DFT results

When GaTaO4 (Cmmm) (+2% uniaxial strain parallel to [100]) is calculated with r2SCAN meta-GGA (remark: without LO-TO splitting), the highest phonon wavenumber at q = 0 (without LO–TO splitting) is 809 1/cm.
When CaFeO2 (P4/mmm) is calculated with HSE06 hybrid DFT (remark: without LO-TO splitting), the highest phonon wavenumber at q = 0 (without LO–TO splitting) is 577 1/cm.
When TiTa3 (Immm) (under 8 GPa) is calculated with PET-OMAD-S (machine-learned potential) (remark: without LO-TO splitting), the highest phonon wavenumber at q = 0 (without LO–TO splitting) is 231 1/cm.
We ran GGA-PBEsol on Sr2MnO3 (Immm) (+0.5% uniaxial strain parallel to [010]) (remark: without LO-TO splitting) and found that its highest phonon wavenumber at q = 0 (without LO–TO splitting) is 522 1/cm.
We ran r2SCAN meta-GGA on CdPbF6 (R-3) (remark: without LO-TO splitting) and found that its highest phonon wavenumber at q = 0 (without LO–TO splitting) is 541 1/cm.
We ran r2SCAN meta-GGA on 3R-AgInO2 (uniaxial ε_[1-100] = +2.4%, ε⊥ = 0) (remark: without LO-TO splitting) and found that its highest phonon wavenumber at q = 0 (without LO–TO splitting) is 596 1/cm. In experiments on unstrained AgInO2 (3-layer polytype, R-3m), the highest zone-centre phonon is 614 cm⁻¹ (powder, Raman).
When SrIn5 (P6/mmm) is calculated with HSE06 hybrid DFT (remark: without LO-TO splitting), the highest phonon wavenumber at q = 0 (without LO–TO splitting) is 128 1/cm.
When Sr2FeAuP2 (P-6m2) is calculated with HISS (remark: not the ground state; doubtful: the run may have ended in a false, metastable or unconverged electronic or spin state; without LO-TO splitting), the highest phonon wavenumber at q = 0 (without LO–TO splitting) is 292 1/cm.
We ran MACE-MPA-0+D3(BJ) (machine-learned potential) on Hg2GeTe4 (I-4) (+3.38% [001]/[100] shear strain) (remark: without LO-TO splitting) and found that its highest phonon wavenumber at q = 0 (without LO–TO splitting) is 200 1/cm.
We ran GGA-PBEsol on KInSe2 (P-3m1) (remark: without LO-TO splitting) and found that its highest phonon wavenumber at q = 0 (without LO–TO splitting) is 194 1/cm.
We ran PET-OMat-S (machine-learned potential) on MnOsAl (P4/nmm) (+2% uniaxial strain parallel to [100]) (remark: without LO-TO splitting) and found that its highest phonon wavenumber at q = 0 (without LO–TO splitting) is 362 1/cm.
When ordered In0.4Ga0.6P (I-4m2) is calculated with r2SCAN meta-GGA (remark: without LO-TO splitting), the highest phonon wavenumber at q = 0 (without LO–TO splitting) is 371 1/cm.
We ran GGA-PBEsol on Rb2PdAsP (P21/m) (+2.4% biaxial strain in the (001) plane) (remark: without LO-TO splitting) and found that its highest phonon wavenumber at q = 0 (without LO–TO splitting) is 400 1/cm.
When B1 ZnO is calculated with rigid-ion Morse (force field) (remark: without LO-TO splitting), the highest phonon wavenumber at q = 0 (without LO–TO splitting) is 332 1/cm. As measured, ZnO (P63mc) has a highest zone-centre phonon of 551.7 cm⁻¹ (single crystal, 10 K, inelastic neutron scattering).
When KAuCl2 (R-3m) is calculated with GGA-PBEsol (remark: without LO-TO splitting), the highest phonon wavenumber at q = 0 (without LO–TO splitting) is 348 1/cm.
When ZrPdGeSi (Pmn21) is calculated with GGA-PBEsol (remark: without LO-TO splitting), the highest phonon wavenumber at q = 0 (without LO–TO splitting) is 331 1/cm.
When BiInSe3 (R3m) (under 3 GPa) is calculated with rVV10 (remark: without LO-TO splitting), the highest phonon wavenumber at q = 0 (without LO–TO splitting) is 184 1/cm.
We ran GAM on ordered LiMg0.5Zn0.5As (P-4m2) (remark: without LO-TO splitting) and found that its highest phonon wavenumber at q = 0 (without LO–TO splitting) is 357 1/cm.
We ran r2SCAN meta-GGA on BaCaZnBi2 (Cmc21) (biaxial ε∥ = +0.5%, (001) plane) (remark: without LO-TO splitting) and found that its highest phonon wavenumber at q = 0 (without LO–TO splitting) is 214 1/cm.
We ran GGA-PBEsol on LuTaO4 (C2/m) (remark: without LO-TO splitting) and found that its highest phonon wavenumber at q = 0 (without LO–TO splitting) is 856 1/cm.
We ran GGA-PBEsol on ordered Ti3Ge0.5Si0.5 (P-6m2) (remark: without LO-TO splitting) and found that its highest phonon wavenumber at q = 0 (without LO–TO splitting) is 303 1/cm.
We ran PET-OMat-S (machine-learned potential) on TiV3C4 (Pmm2) (remark: without LO-TO splitting) and found that its highest phonon wavenumber at q = 0 (without LO–TO splitting) is 688 1/cm.
When ordered Sb2S0.5Se2.5 (C2/m) is calculated with GGA-PBEsol (remark: without LO-TO splitting), the highest phonon wavenumber at q = 0 (without LO–TO splitting) is 204 1/cm.
When Au4Ga3 (I4/mmm) is calculated with PET-OMat-S (machine-learned potential) (remark: without LO-TO splitting), the highest phonon wavenumber at q = 0 (without LO–TO splitting) is 212 1/cm.